DFT-HSE06 gives ordered Ge₁.₅Si₀.₅C [Imm2] a DOS near E_F (about ±0.2 eV) of 0.148 states/eV per atom.

DFT-r2SCAN predicts that CsRbMg2Bi2 [P4mm] has an electron effective mass of 0.10 m₀.

DFT (LDA) predicts that HfZrNi₂Au [Cmmm] has a DOS near E_F (about ±0.2 eV) of 0.603 states/eV per atom.

DFT-HSE06 gives Sc₃Ir₂Zn [P4/mmm] a calculated band-gap energy of 0.0 eV.

DFT-PBEsol gives V₇Ni [I4/mmm] a single-crystal elastic constant C33 of 312.0 GPa, a single-crystal elastic constant C44 of 56.35 GPa, a Poisson's ratio ν_H in the Hill approximation of 0.351, a longitudinal wave speed c_L in a polycrystal of 6.565 km/s, a transverse acoustic velocity v_T in polycrystalline form of 3.148 km/s and a Θ_D (elastic) of 453.4 K.

DFT-r2SCAN predicts that BaMgZn₂ [R3m] (uniaxial strain ∥ [0001]: -1%) has a strain averaged over the two transverse directions of 0.145 %.

DFT-PBEsol predicts that FeRh₂Al [P4/mmm] (120° spin-spiral state) has an average nearest-neighbor distance of 2.564 Å.

vdW-DF2 gives CeIrAl₄Ga₂ [P4/mmm] (strained +4.5% in shear between [110] and [001]) a calculated band-gap energy of 0.0 eV.

Experiment gives TeO3 (R-3c) at ambient pressure a volume of 11.27 Å³/atom (diffraction). PET-MAD-S 1.6+D3(BJ) (machine-learned potential) gives TeO₃ [P4̄2₁c] (under 2 GPa pressure) a volume of 12 Å3/atom.

PBEsol+D3 gives Al₃BAs₃Sb [Amm2] (-3% [001] uniaxial strain, lateral dimensions fixed) a calculated smallest valence-to-conduction band gap at the same k-point of 0.695 eV.

DFT-r2SCAN predicts that LaFe₃Ge₂ [P6₃/mmc] (NM calculation) has a volume of 16 Å3/atom.

DFT-r2SCAN predicts that MgGa₂ [I4/mmm] has a single-crystal elastic constant C33 of 110.6 GPa, a single-crystal elastic constant C44 of 1.03 GPa and a Poisson's ratio ν_H in the Hill approximation of 0.443.

WC gives HgGaC₄N₄S₄ [I4̄] (remark: doubtful: it includes the strain energy of another functional's geometry) a ΔH_f of 0.2 eV per atom.

DFT-HSE06 gives V₈Re [I4/mmm] a ΔH_f of -0.2 eV per atom.

DFT-PBEsol predicts that FeMnPtPd₂Ni₃ [Pm] (under 6 GPa pressure) has a length of lattice vector a of 4.507 Å, a b of 2.638 Å, a length of lattice vector c of 8.476 Å, a ρ_calc of 11.66 g/cm³, an average nearest-neighbor distance of 2.520 Å and a shortest bond length from Fe to its first coordination sphere of 2.544 Å.

In the lab, NaGaO2 (β-NaFeO2 type, Pna21) shows a density of 3.91 g/cm³. DFT-HSE06 predicts that NaGaO₂ [R3̄m] has a ρ_calc of 4.222 g/cm³, an average nearest-neighbor distance of 2.036 Å, a length of lattice vector a of 3.020 Å, a length of lattice vector c of 18.63 Å and a mean Na-site bond distance (CN = 2) of 2.088 Å.

SCAN gives LuNiPb [P63mc] a DOS near E_F (about ±0.2 eV) of 0.707 states/eV per atom.

DFT-PBEsol predicts that WTa₅Ti₂ [P4̄m2] has a DOS near E_F (about ±0.2 eV) of 1.003 states/eV per atom, a G_Hill of 57.80 GPa, a VRH-averaged elastic modulus E of 158.1 GPa, a single-crystal elastic constant C11 of 296.3 GPa, a single-crystal elastic constant C12 of 140.3 GPa and a single-crystal elastic constant C13 of 156.7 GPa.

optB88-vdW gives Zr₂NiAu [Pmc2₁] a DOS near E_F (about ±0.2 eV) of 0.981 states/eV per atom.

PET-MAD-S 1.6 (machine-learned potential) predicts that YScZnIn [P-43m] has a bulk modulus B of 65 GPa.

DFT-r2SCAN gives IrCo3 [C2/m] (remark: doubtful) a DOS near E_F (about ±0.2 eV) of 0.879 states/eV per atom.

PET-OMat-S (machine-learned potential) gives CsHgSbCl6 [P312] a volume of 37 Å3/atom.

DFT-PBEsol gives Sc2Fe9Ga [P4/mmm] a ρ_calc of 7.259 g/cm³, an average nearest-neighbor distance of 2.546 Å, a length of lattice vector a of 3.622 Å, a length of lattice vector c of 11.55 Å and a mean Fe-site bond distance (CN = 12) of 2.617 Å.

DFT-PBEsol gives ordered RuGe₀.₄Si₀.₆ [P2/m] (lattice fixed to that of Co₅Ge₂Si₃) a DOS near E_F (about ±0.2 eV) of 0.222 states/eV per atom.

DFT-r2SCAN predicts that Sr₃Ga₂O₆ [I4/mmm] has a length of lattice vector a of 3.859 Å, a length of lattice vector c of 20.22 Å, a ρ_calc of 5.494 g/cm³ and an average nearest-neighbor distance of 2.079 Å.

DFT-HSE06 gives Ag2ScAlSTe3 [P1] a calculated smallest valence-to-conduction band gap at the same k-point of 2.478 eV and a hole conductivity effective mass (directional harmonic mean) of 0.703 m₀.

DFT-r2SCAN gives BaSrIrO₄ [Cmmm] an energy difference ΔE with respect to the Cmcm ordered configuration of -5.961 meV/atom.

DFT (LDA) predicts that K2NiF4-type Ca₂SiO₄ [I4/mmm] (under 16 GPa pressure) has an electron effective mass of 0.55 m₀.

DFT-HSE06 gives Hf₂Zr₄CoSn₂ [Amm2] a DOS near E_F (about ±0.2 eV) of 0.553 states/eV per atom.

MS1 predicts that CoPt₃Al₁₂ [P4/mmm] has a DOS near E_F (about ±0.4 eV) of 0.394 states/eV per atom.

When unstrained MnPd (Pm-3m) is measured, the volume is 15.63 Å³/atom (diffraction). MS1 predicts that B2 MnPd (-2% equibiaxial strain in (111)) (remark: not the ground state) has a volume of 14 Å3/atom.

RPA@r2SCAN predicts that AgAlSiSe₄ [I4̄] has a ΔH_f of -0.7 eV per atom.